Crystal & Space group & Case & Method & Remark & Result & expt. \\
\hline
orthorhombic O$_{4}$RuTi & Cmmm & $\mathrm{Ta_{Ti}}$ center, 1 in 4 & LDA & - & density of states within about 0.4 eV of the Fermi level 0.585 states/eV per atom; spin polarisation near the Fermi level -14.52 %; net spin moment of the cell 3.205 μB; largest spin moment on one atom 0.650 μB & - \\
rhombohedral B$_{2}$NP(11-20) surface & R3m & 8.7 Å film & PBEsol & - & calculated band gap 0.2 eV & - \\
cubic Co$_{2}$Hf & Fd-3m & $\mathrm{Ni_{Co}}$ center, 1 in 16 & PBEsol & - & lattice constant a 6.781 Å; mean distance from the doped site to its 6 nearest neighbours 2.407 Å; change in volume per atom 0.507 % & - \\
trigonal Te$_{2}$Zr & P-3m1 & freestanding sheet, 3 layers & PW91 & - & density of states within about 0.2 eV of the Fermi level 0.319 states/eV per atom & - \\
tetragonal C$_{5}$Hf$_{4}$Ta & I4/m & - & MACE-MPA-0 (machine-learned potential) & - & shear modulus (Hill average) 221.2 GPa; Young's modulus (Hill average) 535.0 GPa; elastic constant C11 612.8 GPa; elastic constant C12 157.3 GPa; elastic constant C13 149.2 GPa; elastic constant C33 621.9 GPa & - \\
monoclinic C$_{3}$NbTa$_{2}$(100) surface & C2/m & 13.3 Å film & optB88-vdW & - & work function 3.9 eV & - \\
Li1 N1 O2 & Imm2 & (110)-oriented surface, t_film = 13.9 Å & revTPSS & doubtful: it includes the strain energy of another functional's geometry & surface energy 0.1 J/m2 & - \\
monoclinic ordered In$_{0.5}$Al$_{0.25}$Ga$_{0.25}$Se$_{0.5}$Te$_{0.5}$ & Pm & freestanding sheet, 1 layer & PBE+D3(BJ) & doubtful & electron affinity 4.4 eV & - \\
ilmenite NiTiO3 & R-3 & (0001) surface, 18.1 Å film & r2SCAN & not the ground state; doubtful: it includes the strain energy of another functional's geometry & surface energy 1.9 J/m2 & - \\
orthorhombic N$_{2}$OSi$_{2}$ & Cmc2$_{1}$ & - & PET-OMat-S+D3(BJ) (machine-learned potential) & - & volume 12 Å³/atom & volume = 11.82 Å³/atom (diffraction) \\
OsSe$_{2}$ & - & (001)-oriented film, about 9 Å thick, with Te for the outermost Se & r2SCAN & - & calculated band gap 0.3 eV & - \\
monoclinic ordered Ga$_{0.6}$Al$_{0.4}$P & Cm & $\mathrm{V_{P}}$[0] center (site 2 of 5), 30-atom cell & PBEsol & doubtful: the moment doesn't fit the electron count, so bands are partly filled on this k-mesh & net spin moment of the cell 0.874 μB; largest spin moment on one atom 0.050 μB & - \\
orthorhombic BiI$_{2}$S$_{2}$Sb & Pmc2$_{1}$ & freestanding sheet, 2 layers & PBEsol+D3(BJ) & - & ionization potential 6.1 eV & - \\
tetragonal IrO$_{2}$(110) surface & P4$_{2}$/mnm & 6.4 Å film & RPBE & - & work function 6.0 eV & - \\
Mo2S2SeTe & Pm & - & PBE+D3(BJ) & - & mean spacing of the layers 6.430 Å & - \\
monoclinic BeCd$_{4}$Se$_{2}$Te$_{3}$(010) surface & Cm & 8.6 Å film & LAK & - & electron affinity 3.6 eV & - \\
orthorhombic Ge$_{2}$Ir$_{3}$NiSi$_{2}$ & Fmm2 & - & PBE & - & mean distance from Ir to its 10 nearest neighbours 2.709 Å & - \\
cubic Cu$_{2}$ZnZr$_{3}$ & Fd-3m & $\mathrm{O_{i}}$[0] center, 24-atom cell, from the pure elements & revTPSS & doubtful: it includes the strain energy of another functional's geometry & formation energy -6.3 eV & - \\
C15 Ir$_{2}$Sc & Fd-3m & $\mathrm{Lu_{Sc}}$ center, 1 in 8 & r2SCAN+rVV10 & - & density of states within about 0.4 eV of the Fermi level 0.733 states/eV per atom & - \\
Bi2Sb2SeTe5 & - & Sn substituting for Sb in a sheet, 1 in 4 & r2SCAN+rVV10 & doubtful: the moment doesn't fit the electron count, so bands are partly filled on this k-mesh & calculated widest gap near the Fermi level 0.519 eV; calculated gap between filled and empty levels 0.000 eV & - \\
rhombohedral ordered Mg$_{0.4}$Zn$_{0.6}$O & R-3m & $\mathrm{Cu_{Zn}}$ center (site 1 of 2), 16.7% Cu & PBE & - & lattice constant a 3.035 Å; lattice constant c 37.30 Å; mean distance from the doped site to its 6 nearest neighbours 2.270 Å; change in volume per atom 0.278 % & - \\
monoclinic AsFe$_{2}$PSe$_{6}$ & Cm & freestanding sheet, 1 layer & rev-vdW-DF2 & doubtful & electron affinity 5.1 eV & - \\
monoclinic ordered Cd$_{0.5}$Mg$_{0.25}$Zn$_{0.25}$Se$_{0.375}$Te$_{0.625}$ & Pm & - & PBEsol & - & electron effective mass 0.08 m_e & - \\
scheelite LaNbO$_{4}$(001) surface & - & 14.7 Å film & PBE & - & calculated smallest direct gap 4.036 eV & LaNbO4 (C2/c): optical gap = 4.35 eV (from a fit that allows for excitons, at an unstated temperature, by diffuse reflectance, on a powder) \\
orthorhombic S$_{3}$Sb$_{2}$ & Pnma & - & r2SCAN+D3(BJ) & - & hole mass (harmonic mean over directions) 0.576 m_e & - \\
tetragonal AsCrFe & P4/nmm & - & PBEsol & doubtful & calculated band gap 0.0 eV & AsCrFe (P-62m): band gap = 0 eV (metallic, no gap) \\
MnZnTe2 & P-3m1 & (10-10) surface, 3.6 Å film & PBE & - & work function 4.6 eV & - \\
orthorhombic CuNaSe & Cmme & under +0.8% of biaxial strain in the (110) plane & PBE & - & lattice constant a 5.754 Å; lattice constant b 5.853 Å; lattice constant c 6.953 Å & - \\
ScTaMnCo & P4mm & (110) surface, 8.6 Å film & r2SCAN & doubtful & density of states within about 0.2 eV of the Fermi level 0.977 states/eV per atom & - \\
Ge2Sc2SeTe4 & Cm & (010) surface, 11.5 Å film & PBEsol & - & calculated smallest direct gap 1.081 eV & - \\
ScAlN2 & P3m1 & (11-20) surface, 5.0 Å film & PBE & - & surface energy 1.5 J/m2 & - \\
tetragonal Al$_{8}$CoCuRu$_{2}$ & P4/mmm & - & WC & - & volume 16 Å³/atom & - \\